Computed values

H in Al with 10000 ppm Sc at 150 °C by PBE with harmonic transition-state theory and trapping → log10 D_eff (D_eff in m²/s) -9.917
Na4Zn2Sn3O10 (Cm, #8) by r²SCAN → mean atomic volume 12.4 Å3/atom
InP with 1×10¹⁵ cm⁻³ Cd at +0.33% strain by VASP (r2SCAN) → impurity binding energy 45.5 meV, r_rms 2.34 nm, carrier freeze-out temperature 80.8 K
as-grown Ge:Ga (Ga concentration 10^20.3 cm⁻³, growth at 750 °C) by VASP (PBEsol with hybrid band edges) → common logarithm of the number of holes per cubic centimeter 20.30, acceptor ionisation energy 0.00817 eV
CuGa (C2/m, #12) by r²SCAN → magnetic moment per atom 0.00 μ_B/atom
BAs, doped with 10^19.73 cm⁻³ Be, grown at 800 °C with anion share 1 by HSE (25% exact exchange, 33% in cubic BN) defect energies in mass action → common logarithm of the number of holes per cubic centimeter 19.73, decimal logarithm of the compensation charge density in cm⁻³ 12.6, supersaturation Δμ 0.462 eV
MoB2P4 (P63mc) by r²SCAN → shear modulus 132 GPa, Young's modulus E 311 GPa
DyIrSn (P-62m, #189) by r²SCAN → ρ 12.50 g cm⁻³, energy relative to competing phases -97 meV atom⁻¹, Fermi-level density of states 0.73 per eV per atom
Ti3Nb2Ga2C4 (R-3m), no spin by r²SCAN → formation enthalpy -0.76 eV per atom
Gd2GeCl2 (P-3m1, #164) by r2SCAN+rVV10 → ρ 5.67 g cm⁻³, energy relative to competing phases -22 meV atom⁻¹, cohesive energy 4.96 eV per atom
GaAs at strain ε = +0.6% (Cd content 1×10¹³ cm⁻³) by VASP (r2SCAN) → impurity binding energy 23.6 meV, r_rms 3.99 nm, carrier freeze-out temperature 31.7 K
ZnSe (P4/nmm, #129) by r2SCAN+rVV10 → mean atomic volume 22.3 Å3/atom; vs measured: ZnSe (F-43m): volume 22.76 Å³/atom (diffraction)
LiTiON (001) (Pmmn, #59) by band alignment in G0W0 (on r2SCAN's bands) → IP (G0W0) 4.96 eV, electron affinity χ of the lowest-energy surface from G_0W_0 2.70 eV
beta1-NdMg3 by r²SCAN → ρ 3.55 g cm⁻³, energy relative to competing phases -36 meV atom⁻¹, Fermi-level density of states 0.45 per eV per atom
Cd dopant in Al12Ga24N36 by VASP (HSE06 on PBE+U geometries) → decimal logarithm of the coefficient of hole capture -7.81 cm³/s, radiative electron capture coefficient 0.413 10⁻¹³ cm³/s
Li2TiCl6 (P-31m, #162) by r2SCAN+rVV10 → mean atomic volume 21.0 Å3/atom